- TiMnRhGe in F$\bar{4}$3m, fixed TiMnRhSn cell: PET-OMat-S (machine-learned potential) (remark: without LO-TO splitting) highest zone-center phonon frequency 199 cm-1
- O3-NaCoO$_{2}$: PBEsol+U mean electron effective mass 1.08 m_e
- TlBiTe$_{2}$ in R3m: DFT-r2SCAN formation energy -0.34 eV/atom
- NbCuAg in P6$_{3}$/mmc: rSCAN density of states within about 0.4 eV of the Fermi level 0.343 states/eV per atom
- H6InLiRu in P312, #149: PET-OMat-S (machine-learned potential) volume 10.0 Å³/atom
- CsMgI$_{3}$ in P6$_{3}$/mmc: PET-OMat-S (machine-learned potential) (remark: without LO-TO splitting) highest zone-center phonon frequency 255 cm-1
- RbKS$_{5}$ in Cm, under 1.5 GPa: MVS calculated band gap 1.87 eV
- L12 FePt3 in Pm-3m: DFT-HSE06 (remark: not the ground state) volume 14.7 Å³/atom; vs measured: volume 14.42 Å³/atom (diffraction)
- Ti$_{2}$CuPd$_{5}$ in I4/mmm: DFT-HSE06 density of states within about 0.2 eV of the Fermi level 0.246 states/eV per atom, spin polarisation near the Fermi level 70.33 %, largest spin moment on one atom 0.718 μB
- YAgAl in P$\bar{6}$2m: DFT-PBEsol volume 20.7 Å³/atom
- Rb$_{3}$GaF$_{6}$ in P$\bar{1}$: DFT-PBEsol lattice constant a 6.217 Å, lattice constant b 6.256 Å, lattice constant c 6.407 Å, density 4.049 g/cm³, mean distance to the nearest neighbour 2.166 Å, mean distance from Rb to its 6 nearest neighbours 2.819 Å
- SrYAl$_{2}$Ga$_{2}$ in Imm2: DFT-HSE06 density of states within about 0.4 eV of the Fermi level 0.415 states/eV per atom, highest zone-centre vibration of the computed cell 318.7 cm⁻¹, energy of mixing from SrYAl4 and SrYGa4 in the F-43m structure -9.932 meV/atom